First-principles data

formula, symmetry, case, method, remark, result, lab value
β-magnesium silver antimonide, -, -, hybrid DFT (HSE06), -, computed E_g 0.0 eV, MgAgSb (I-4c2): band gap 0.16 eV (estimate from experiment)
Hf5Fe4Pd, P4/mmm, "(101) surface, 9.1 Å film", hybrid DFT (HSE06), doubtful, electron spin polarization in an energy window around E_F 9.01 %, -
Nb4AlC3 MAX phase, -, -, DFT (LDA), -, electronic DOS in a window of about ±0.4 eV centered on the Fermi energy 0.320 states/eV per atom, -
TlAsSe3, P21, "neutral Se-on-As antisite, 40-atom cell, from the pure elements", r2SCAN+SOC, doubtful: it includes the strain energy of another functional's geometry, E_f 1.1 eV, -
Ga2Se2Te, I41md, "Bi substituting for Ga, 1 in 16", DFT (r2SCAN), -, energy of substitution 1.7 eV, -
La2Zn4SnGe3, C222, "aluminum incorporated on the germanium sublattice (4-fold site), 1 of 9 replaced", DFT (r2SCAN), -, electronic DOS in a window of about ±0.4 eV centered on the Fermi energy 0.384 states/eV per atom, -
(110)-oriented NbNi surface, P4/mmm, 9.6 Å thick film, HISS+SOC, -, E_vac − E_F 4.0 eV, -
Y6Al2C, Fm-3m, -, DFT (r2SCAN), -, electronic DOS in a window of about ±0.2 eV centered on the Fermi energy 0.671 states/eV per atom, -
(11-20)-oriented Ba2AgCu surface, R3m, 6.9 Å thick film, r2SCAN+SOC, -, E_vac − E_F 2.6 eV, -
double perovskite strontium aluminum tantalate, -, "gadolinium incorporated on the tantalum sublattice, 1 of 4 replaced", DFT (PBEsol), -, total spin magnetic moment of the cell 5 μB; maximum spin magnetic moment on a single atom 6.484 μB, -
ScHfAg, -, "(001)-oriented film, t_film ≈ 12 Å, surface ∥ parent {001}_tet, Li replacing the outermost Sc", DFT (r2SCAN), -, electronic DOS in a window of about ±0.2 eV centered on the Fermi energy 0.894 states/eV per atom, -
magnesium metasilicate (MgSiO3), Cm, -, DFT (PBEsol), doubtful, directionally averaged hole effective mass (harmonic mean) 1.573 m_0, -
Sr2Pd, I4/mcm, "(100) surface, 11.1 Å film", SCAN+rVV10, -, electronic DOS in a window of about ±0.2 eV centered on the Fermi energy 0.508 states/eV per atom, -
Sn3Ge3Si, Cm, "In substituting for Sn (site 5 of 6), 1 in 18", DFT (r2SCAN), -, energy of substitution 0.0 eV, -
HgGa4Sb4Te, Cm, -, DFT (r2SCAN), -, cell volume per atom 30 Å³/atom, -
(010)-oriented BaScCuTe3 surface, P21/m, 8.5 Å thick film, hybrid DFT (HSE06), -, electron affinity (EA) 3.1 eV, -
ZrRhPdAu, Pmmm, "silver incorporated on the palladium sublattice, 1 of 8 replaced", hybrid DFT (HSE06), doubtful: it includes the strain energy of another functional's geometry, energy of substitution 2.1 eV, -
(001)-oriented Ba4InO surface, I41/a, 9.0 Å thick film, vdW-DF, -, electronic DOS in a window of about ±0.2 eV centered on the Fermi energy 1.064 states/eV per atom, -
Ga2Al3N5, C2/m, "(010) surface, 8.2 Å film", DFT (PBEsol), -, ionization energy 4.9 eV, -
MgCd4Se5, I-4, -, hybrid DFT (HSE06), -, computed largest E_g near the Fermi energy 1.885 eV; computed HOMO-LUMO gap 1.885 eV, -
Ta4AlSi, I422, "tungsten incorporated on the tantalum sublattice, 1 of 16 replaced", r2SCAN+SOC, -, electronic DOS in a window of about ±0.4 eV centered on the Fermi energy 0.539 states/eV per atom, -
Ag2RhCl6, R-3, "neutral O interstitial, 36-atom cell", OFR2, -, electronic DOS in a window of about ±0.4 eV centered on the Fermi energy 0.690 states/eV per atom, -
Pt4Ni3Pd3Cu2, I4/mmm, -, hybrid DFT (HSE06), doubtful, net spin moment 0.4 μ_B/atom, -
Ta4Rh3, P6/mmm, "neutral Ta-on-Rh antisite, 28-atom cell", DFT (PBEsol), -, electronic DOS in a window of about ±0.4 eV centered on the Fermi energy 0.820 states/eV per atom, -